DFT results

We ran DD-RSH-CAM with spin-orbit coupling on magnesium orthogermanate (Mg2GeO4) (space group Imma) and found that its calculated band gap is 6.9 eV. Experimentally, Mg2GeO4 (spinel, Fd-3m) has an optical gap of 5.1 eV (film, spectroscopic ellipsometry).

We ran r²SCAN on F6GaLiRb2 (space group R-3m) and found that its calculated band gap is 7.5 eV.

We ran GW (G₀W₀@r2SCAN) on MgZnTe2 (space group P-4m2) (start: r²SCAN) and found that its calculated band gap is 3.1 eV.

We ran r²SCAN on GaHgInS4 (space group I-4) and found that its calculated band gap is 1.8 eV. Measurements on GaHgInS4 (phase not stated) find a band gap of 2.3 eV (hexagonal).

We ran HSEsol on PtZn15Sn16Sb32 (space group P-4) and found that its calculated band gap is 0.0 eV.

We ran an optimally tuned hybrid with spin-orbit coupling on double perovskite Ba2BiO6Y (space group Fm-3m) and found that its calculated band gap is 4.4 eV.

We ran r2SCAN+rVV10 on spinel cadmium indium sulfide and found that its calculated band gap is 1.8 eV. Measurements on it find a band gap of 2.3 eV (thiospinel, powder, UV-vis/NIR diffuse reflectance).

When pyrochlore terbium stannate is calculated with HSE06 (remark: 4f levels left out), the calculated band gap is 4.5 eV.

We ran an optimally tuned hybrid with spin-orbit coupling on ordered Ge0.5Si0.5O2 (space group P3121) and found that its calculated band gap is 8.5 eV.

We ran HSE06 on TlHoTe2 (space group R-3m) (remark: 4f levels left out) and found that its calculated band gap is 1.0 eV.

When Y15Bi16MoO48 (space group R3) is calculated with r²SCAN, the calculated band gap is 1.4 eV.

When Y8TaV7O32 (space group I-4) is calculated with B3LYP, the calculated band gap is 4.7 eV.